[rMS-RPBEl] RbAgSiBr6 (space group P312, #149): atomic volume = 39 Å^3/atom
[r2SCAN+rVV10] HfNi2Ru4Zn (space group Amm2): atomic volume = 14 Å^3/atom
[r2SCAN+rVV10] LuAg4 (space group I4/m): atomic volume = 18 Å^3/atom [experiment: volume = 18.50 Å³/atom (diffraction)]
[DFT-PBEsol] potassium hexabromoplatinate (space group P4/mnc, #128), biaxially strained by +1.5% in the (001) plane: atomic volume = 30 Å^3/atom [experiment: unstrained K2PtBr6 (Fm-3m): volume = 30.80 Å³/atom (diffraction)]